Calculated properties

We ran r2SCAN+rVV10 on Au3AcBa2Si3 [P3m1] and found that its cell volume per atom is 26.2 Å³/atom.
When BaB2O4 [Aea2] is calculated with DFT-r2SCAN, the cell volume per atom is 14.1 Å³/atom. In experiments on BaB2O4 (R3c), the volume is 13.75 Å³/atom (98 K, diffraction).